Calculated properties

[DFT-LDA] cinnabar CdTe (space group P3121), +3.6% shear strain between [11-20] and [0001]: absorption edge at α = 10 μm⁻¹ = 2.054 eV, R at 589 nm = 44.29 %, refractive index at 589 nm = 4.901, absorption index k at 589 nm = 0.605, refractive index at 193 nm = 1.071, absorption index k at 193 nm = 1.995; vs measured: unstrained CdTe (F-43m): refractive index 2.69 (at 5000 nm)
[DFT (PBEsol)] Pt2NiAg3 (space group C2/m): bulk modulus K = 186 GPa
[DFT (r2SCAN)] monoclinic BaS4Ti (space group C2/c), biaxially strained by -1% in the (100) plane: unit cell dimension a = 7.090 angstrom, b lattice parameter = 16.64 angstrom, unit-cell parameter c = 5.642 angstrom, mass density = 3.143 g/cm³, average nearest-neighbor distance ⟨dNN⟩ = 2.326 angstrom, smallest first-neighbour distance of sulfur = 2.063 angstrom
[HSE06+D3] Sc2H2IBr3 (space group P3m1): theoretical E_gap = 3.08 eV
[DFT (r2SCAN)] IrCo2NiAl4 (space group R-3m): net spin moment = 0.22 μ_B/atom
[hybrid DFT (HSE06)] tetragonal Ba2GaOSr (space group P4/mmm) (remark: without LO-TO splitting): ω_max(Γ) = 258 cm^-1
[CHGNet 0.3.0 (machine-learned potential)] spinel CdGa2O4, 4 GPa: bulk modulus K = 169 GPa
[AM05] CrPt3 (space group I4/mmm), spins up-up-down-down: net spin moment = 0.00 μ_B/atom; vs measured: CrPt3 (Pm-3m): net moment 0.63 μB/atom (from the magnetisation, on an annealed alloy)
[SCAN] HfNiSi2 (space group Pmn21): N(E) within ~0.2 eV of EF = 0.257 states/eV per atom
[DFT (PBEsol)] FeB-type HfSi (remark: doubtful): mass density = 10.29 g/cm³; vs measured: density 10.27 g/cm³ (FeB type)
[DFT (r2SCAN)] SbRuO3 (space group Pm-3m) (remark: doubtful): N(E) within ~0.2 eV of EF = 0.639 states/eV per atom, electron spin polarization in an energy window around EF = -60.14 %, largest atomic spin magnetic moment = 0.865 Bohr magnetons
[DFT (r2SCAN)] tetragonal CrN4Ti4 (space group I4/m): N(E) within ~0.2 eV of EF = 0.396 states/eV per atom, electron spin polarization in an energy window around EF = -20.87 %, isotropic shear modulus μ (Hill approximation) = 153.3 GPa, Hill Young's modulus EH = 371.5 GPa, elastic stiffness c11 = 401.9 GPa, elastic stiffness c12 = 107.3 GPa
[r²SCAN+D3(BJ)] C4H6As10 (space group P21/c), at 1 GPa: unit cell dimension a = 3.965 angstrom, b lattice parameter = 15.26 angstrom, unit-cell parameter c = 10.64 angstrom, mass density = 4.146 g/cm³, average nearest-neighbor distance ⟨dNN⟩ = 1.690 angstrom, smallest first-neighbour distance of arsenic = 1.510 angstrom
[MACE-MPA-0 (machine-learned potential)] Rh5Cu4 (space group I4/mmm): volume per atom = 13.3 Å3/atom
[DFT (PBEsol)] rhombohedral Au6GeRb2Sn (space group R3m): N(E) within ~0.2 eV of EF = 0.183 states/eV per atom
[BLYP] rhombohedral BaIr (space group R-3m) (remark: doubtful: it includes the strain energy of another functional's geometry): formation enthalpy = -0.46 eV per atom
[DFT (r2SCAN)] trigonal Al2O6Te (space group P-31m): electron effective mass m* = 0.35 m₀
[r²SCAN+rVV10] Ta4ReTe10 (space group Cm), +2% biaxial strain in the (001) plane: N(E) within ~0.4 eV of EF = 0.478 states/eV per atom, total energy per atom referenced to zero strain = 5.458 meV/atom, direction-averaged in-plane stress σip (positive for tension) = 1.596 GPa
[GLLB-SC] GaO (space group P41212): theoretical minimum direct band gap = 5.791 eV
[DFT (PBEsol)] trigonal Al2As3Ga (space group P3m1): bulk modulus K = 72 GPa
[vdW-DF-cx] KTlZn2As2 (space group P-3m1): formation enthalpy = -0.25 eV per atom
[DFT (r2SCAN)] orthorhombic Na2Se3Si (space group Cmc2_1) (remark: doubtful): electron effective mass m* = 0.76 m₀
[SCAN] tetragonal O6RuTaTi (space group P4_2nm) (remark: doubtful: the run may have ended in a false, metastable or unconverged electronic or spin state): N(E) within ~0.4 eV of EF = 0.423 states/eV per atom, electron spin polarization in an energy window around EF = -22.22 %, largest atomic spin magnetic moment = 0.134 Bohr magnetons
[MACE-MPA-0+D3(BJ) (machine-learned potential)] orthorhombic Cs2Rb2SeTe (space group Aem2): bulk modulus K = 16 GPa
[BEEF-vdW] tetragonal AlNi4Si3Y2 (space group P-4m2), biaxially strained by -0.8% in the (001) plane: total energy per atom referenced to zero strain = 1.149 meV/atom, direction-averaged in-plane stress σip (positive for tension) = -1.348 GPa
[HSE06+D3] orthorhombic AgCNO (space group Cmcm), 4 GPa: theoretical minimum direct band gap = 3.452 eV
[SevenNet-l3i5 (machine-learned potential)] monoclinic RhSr2Zn (space group P2_1/m) (remark: without LO-TO splitting): ω_max(Γ) = 197 cm^-1
[HSE06+D3(BJ)] triclinic C9H8INO2S (space group P-1), 1.5 GPa: theoretical minimum direct band gap = 3.772 eV
[rVV10] trigonal Pt4SSe9Ti (space group P3m1): mass density = 7.908 g/cm³, average nearest-neighbor distance ⟨dNN⟩ = 2.557 angstrom, unit cell dimension a = 3.769 angstrom, unit-cell parameter c = 26.81 angstrom, mean distance d_avg of the 6 nearest atoms from the Pt site = 2.558 angstrom
[rVV10] CO2 (space group Fm-3m), at 6 GPa: volume per atom = 7.6 Å3/atom; vs measured: CO2 (Pa-3) at ambient pressure: volume 14.82 Å³/atom (150 K, diffraction)
[hybrid DFT (HSE06)] SrSbO3 (space group C2/m): theoretical minimum direct band gap = 2.793 eV
[PET-OMat-S (machine-learned potential)] orthorhombic CuMgSe2 (space group Cmc2_1) (remark: without LO-TO splitting): ω_max(Γ) = 294 cm^-1